According to PET-OMat-S (machine-learned potential), Pb3Mg2Se2Te3 [R3m] has a G_VRH of 22.29 GPa, an isotropic Young's modulus in the Voigt–Reuss–Hill (VRH) scheme of 57.16 GPa, a C11 of 69.45 GPa, a C12 of 28.25 GPa, a C13 of 32.51 GPa and a C33 of 69.05 GPa.
At the r2SCAN level, CaSbO3 [C2/m] (using the SrSbO3 cell parameters) shows a G_VRH of 41.73 GPa, an isotropic Young's modulus in the Voigt–Reuss–Hill (VRH) scheme of 111.2 GPa, a Poisson's ratio ν_H in the Hill approximation of 0.333, an aggregate compressional wave velocity V_P of 5.850 km/s and a polycrystalline transverse sound velocity of 2.929 km/s.
At the PET-OMat-S (machine-learned potential) level, Mo2Co4ZrTa [P-4m2] shows a G_VRH of 52.84 GPa, an isotropic Young's modulus in the Voigt–Reuss–Hill (VRH) scheme of 144.0 GPa, a C11 of 263.3 GPa, a C12 of 111.0 GPa, a C13 of 153.0 GPa and a C33 of 208.6 GPa.
At the r2SCAN level, CuAuRb2Se2 [C2/m] shows a G_VRH of 7.34 GPa, an isotropic Young's modulus in the Voigt–Reuss–Hill (VRH) scheme of 19.27 GPa, a Poisson's ratio ν_H in the Hill approximation of 0.314, an aggregate compressional wave velocity V_P of 2.386 km/s and a polycrystalline transverse sound velocity of 1.243 km/s.
According to GAM, Cd2HgSe3 [Imm2] has a G_VRH of 13.78 GPa, an isotropic Young's modulus in the Voigt–Reuss–Hill (VRH) scheme of 36.65 GPa, a Poisson's ratio ν_H in the Hill approximation of 0.330, an aggregate compressional wave velocity V_P of 3.082 km/s, a polycrystalline transverse sound velocity of 1.552 km/s and a Debye characteristic temperature from elastic data of 163.1 K.
At the LDA level, NbCoNiAl [F-43m] (remark: doubtful) shows a G_VRH of 40.45 GPa, an isotropic Young's modulus in the Voigt–Reuss–Hill (VRH) scheme of 114.4 GPa, a C11 of 256.0 GPa, a C12 of 205.2 GPa, a C44 of 55.31 GPa and a Poisson's ratio ν_H in the Hill approximation of 0.414.
At the SevenNet-l3i5 (machine-learned potential) level, Ga3Pt4HfSr2 [P-4m2] shows a G_VRH of 19.40 GPa, an isotropic Young's modulus in the Voigt–Reuss–Hill (VRH) scheme of 54.61 GPa, a C11 of 114.9 GPa, a C12 of 76.62 GPa, a C13 of 94.13 GPa and a C33 of 145.0 GPa.
At the PET-MAD-S 1.6+D3(BJ) (machine-learned potential) level, Al4PAsBiSb [Pm] shows a G_VRH of 32.39 GPa, an isotropic Young's modulus in the Voigt–Reuss–Hill (VRH) scheme of 82.38 GPa, a Poisson's ratio ν_H in the Hill approximation of 0.272, an aggregate compressional wave velocity V_P of 4.837 km/s, a polycrystalline transverse sound velocity of 2.707 km/s and a Debye characteristic temperature from elastic data of 304.5 K.
According to HSE06, TlSrO6I [P312] has a G_VRH of 36.72 GPa, an isotropic Young's modulus in the Voigt–Reuss–Hill (VRH) scheme of 96.28 GPa, a C11 of 184.1 GPa, a C12 of 105.5 GPa, a C13 of 45.26 GPa and a C33 of 88.43 GPa.
According to SevenNet-0 (machine-learned potential), ordered Mg0.8Hg0.2O [I4/m] has a G_VRH of 65.04 GPa, an isotropic Young's modulus in the Voigt–Reuss–Hill (VRH) scheme of 170.5 GPa, a C11 of 208.4 GPa, a C12 of 101.6 GPa, a C13 of 126.1 GPa and a C33 of 240.5 GPa.
According to PET-OMAD-S (machine-learned potential), Zn4RuY [F-43m] has a G_VRH of 52.97 GPa, an isotropic Young's modulus in the Voigt–Reuss–Hill (VRH) scheme of 138.5 GPa, a C11 of 193.8 GPa, a C12 of 83.27 GPa, a C44 of 51.50 GPa and a Poisson's ratio ν_H in the Hill approximation of 0.308.
According to PET-OMat-S (machine-learned potential), BiRuCa2O6 [C2/m] has a G_VRH of 41.62 GPa, an isotropic Young's modulus in the Voigt–Reuss–Hill (VRH) scheme of 112.8 GPa, a Poisson's ratio ν_H in the Hill approximation of 0.355, an aggregate compressional wave velocity V_P of 5.621 km/s, a polycrystalline transverse sound velocity of 2.667 km/s and a Debye characteristic temperature from elastic data of 372.4 K.
According to PET-OMAD-S (machine-learned potential), AlInLi2SSe3 [P1] has a G_VRH of 15.51 GPa, an isotropic Young's modulus in the Voigt–Reuss–Hill (VRH) scheme of 40.79 GPa, a Poisson's ratio ν_H in the Hill approximation of 0.315, an aggregate compressional wave velocity V_P of 3.904 km/s, a polycrystalline transverse sound velocity of 2.030 km/s and a Debye characteristic temperature from elastic data of 236.4 K.
According to MACE-MPA-0 (machine-learned potential), Pd3V [P6_3/mmc] has a G_VRH of 54.40 GPa, an isotropic Young's modulus in the Voigt–Reuss–Hill (VRH) scheme of 146.4 GPa, a C11 of 274.9 GPa, a C12 of 127.9 GPa, a C13 of 95.10 GPa and a C33 of 245.0 GPa. Measurements on Pd3V (I4/mmm) find a shear modulus of 75.5 GPa (ultrasonic sound velocities at 10 MHz).
According to PET-OMAD-S+D3(BJ) (machine-learned potential), Zn3Mg2Se3Te2 [Cm] has a G_VRH of 18.61 GPa, an isotropic Young's modulus in the Voigt–Reuss–Hill (VRH) scheme of 50.03 GPa, a Poisson's ratio ν_H in the Hill approximation of 0.344, an aggregate compressional wave velocity V_P of 4.023 km/s, a polycrystalline transverse sound velocity of 1.960 km/s and a Debye characteristic temperature from elastic data of 223.4 K.
According to SevenNet-0 (machine-learned potential), CeCo2Al3 [P6/mmm] has a G_VRH of 44.80 GPa, an isotropic Young's modulus in the Voigt–Reuss–Hill (VRH) scheme of 119.2 GPa, a C11 of 160.9 GPa, a C12 of 88.40 GPa, a C13 of 92.87 GPa and a C33 of 190.6 GPa.